First-principles data

According to DFT-PBE, body-centered cubic Ni has a density of states within about 0.2 eV of the Fermi level of 1.744 states/eV per atom, a mean Fermi velocity of 2.524 10⁵ m/s, a spin polarisation near the Fermi level of -72.30 % and a largest spin moment on one atom of 0.602 μB. In experiments on Ni (Fm-3m), the ordered moment is 0.62 μB (for Ni, neutron scattering).
At the RPBE level, Al2NiRh (space group P4/mmm) (external pressure of 6 GPa) shows a density of states within about 0.2 eV of the Fermi level of 0.421 states/eV per atom and a mean Fermi velocity of 4.746 10⁵ m/s.